First-principles data

sulfur (space group Pm3̄m) by PBE -> density ρ 3.107 g/cm3, average distance from each atom to its closest neighbor 2.578 angstrom, unit cell dimension a 2.578 angstrom, mean distance between the sulfur site and the 6 closest atoms 2.578 angstrom; vs expt.: S (S8 molecular solid, Fddd): density 2.07 g/cm³ (298 K)
AlCr₂As (space group P2₁) by PBEsol -> magnetization M 0.23 μB/atom
PtSSe, sheet by LDA -> VBM depth below vacuum 6.06 eV
chalcopyrite CdGeP2 (space group I-42d), -0.75% uniaxial strain along [100] by PBEsol -> V/N 22.1 Å³/atom; vs expt.: unstrained CdGeP2 (I-42d): volume 22.15 Å³/atom (diffraction)
TiHf₃O₈ (space group P4̄m2), on the lattice of Hf3ZrO8 by r²SCAN0 -> computed band gap Eg 4.79 eV
Co4HfZrSi4 (space group Cmmm) by PBE -> V/N 13.5 Å³/atom
TiO2 (space group P3121) by PBE -> density ρ 2.201 g/cm3, average distance from each atom to its closest neighbor 1.819 angstrom, unit cell dimension a 5.749 angstrom, cell length c 6.316 angstrom, mean distance between the titanium site and the 4 closest atoms 1.819 angstrom; vs expt.: TiO2 (phase not stated): density 4170 kg/m³ (rhombic form)
ZrNbCN (space group P4mm), P4mm order with 17% unlike pairs by PBE -> formation energy per atom -1.05 eV/atom
NiRu (space group P3̄m1) by PBEsol -> V/N 12.1 Å³/atom
SnZn₂GeO₆ (space group R3), +3% uniaxial strain along [0001], other dimensions held by PBEsol -> average distance from each atom to its closest neighbor 1.961 angstrom, minimum first-shell distance around Ge 1.912 angstrom, distance from Ge to its farthest first-shell neighbor 1.966 angstrom
SnCu (space group P4/nmm) by PBEsol (remark: without LO-TO splitting) -> highest optical phonon frequency at Γ 181 1/cm
Ge₈SSe₇ (space group Cm), +1.6% biaxial strain in the (001) plane by LDA (remark: doubtful) -> reciprocal of the direction-averaged inverse hole effective mass 0.398 mₑ
MoWTa (space group Fmm2) by LDA -> V/N 15.9 Å³/atom
Mn₂PrGe₂C (space group P4/mmm) by MACE-MPA-0 (machine-learned potential) -> V/N 15.0 Å³/atom
ScGaSe2Te (space group R3m) by PET-MAD-S 1.6 (machine-learned potential) (remark: doubtful: it includes the strain energy of another functional's geometry) -> formation energy per atom -1.08 eV/atom
VTiBa₂O₆ (space group P4/mmm), +3% uniaxial strain along [001] by HSE06 -> magnetization M 0.10 μB/atom
HfZn₂SiO₆ (space group R3) by HSE06@PBE -> computed band gap Eg 5.39 eV
gallium(II) sulfide, sheet, +4.5% biaxial strain in its plane by PBE -> average electron effective mass 0.19 mₑ
MoMn2BiO8 (space group C2/m) by PBE+U -> maximum site-projected spin moment 4.100 Bohr magnetons
Fe₂SeTe (space group P3̄m1) by PET-OMat-S (machine-learned potential) -> elastic constant C44 24.76 GPa
BaPbZr2O6 (space group Cm) by PBEsol -> formation energy per atom -2.96 eV/atom
MoSeTe, sheet by HSE06 (remark: doubtful) -> electron affinity (EA) 4.23 eV
ScInO₃ (space group R3̄c) by MACE-MPA-0+D3(BJ) (machine-learned potential) -> compression modulus 142 GPa
LuYO3 (space group P3m1), on the lattice of LaYO3 by PBEsol -> softest optical mode frequency at q = 0 (negative if unstable) 79.67 1/cm